Simulation summary

Within optB88-vdW, AuAg2Zn (No. 123) (remark: without LO-TO splitting) is found to have a top optical phonon of 181 cm-1.

Within r2SCAN meta-GGA, TiNbO4 (No. 65) is found to have a density of states within about 0.2 eV of the Fermi level of 0.574 states/eV per atom.

RbVBr6 (No. 12) (lattice parameters set to RbVCl6 values) was studied in HSE06 hybrid DFT (remark: doubtful), where its theoretical band gap equals 1.19 eV.

Within PBEsol+SOC, Y6Co4NiPd (No. 139) is found to have a net moment of 0.18 μB/atom.

Within GGA-PBEsol, Cd2HgTe3 (No. 115) (remark: doubtful: the gap is so narrow that the bands may be crossed or inverted) is found to have a theoretical band gap of 0.12 eV.

Fe8In (No. 139) was studied in PET-OMat-S (machine-learned potential), where its energy of formation equals 0.09 eV/atom.

Within GGA-PBEsol, InAl4BSb6 (No. 156) is found to have a shear modulus (Hill average) of 27.75 GPa, a Young's modulus (Hill average) of 71.20 GPa, an elastic constant C11 of 91.51 GPa, an elastic constant C12 of 36.67 GPa, an elastic constant C13 of 31.08 GPa and an elastic constant C33 of 113.0 GPa.

Within SevenNet-l3i5+D3(BJ) (machine-learned potential), LaScIn2O6 (No. 148) (-1.6% axial strain in the [11-20] direction) is found to have a volume of 15.1 Å³/atom.

Heusler alloy TiRu2Ge was studied in r2SCAN meta-GGA, where its longitudinal speed of sound in a polycrystal equals 6.622 km/s, its transverse speed of sound in a polycrystal equals 3.686 km/s and its elastic Debye temperature equals 509.4 K. In the lab, TiRu2Ge (Fm-3m) shows a Debye temperature of 487 K (polycrystal, calorimetric, low-temperature heat capacity).

Within DFT-LDA, Ba2As (Fm-3m) is found to have an energy of formation of -0.92 eV/atom.

HfAuCl6 (No. 2) was studied in MS0 (remark: doubtful: it includes the strain energy of another functional's geometry), where its energy of formation equals -1.18 eV/atom.

CsRbPdF4 (No. 47) was studied in WC, where its volume equals 22.3 Å³/atom.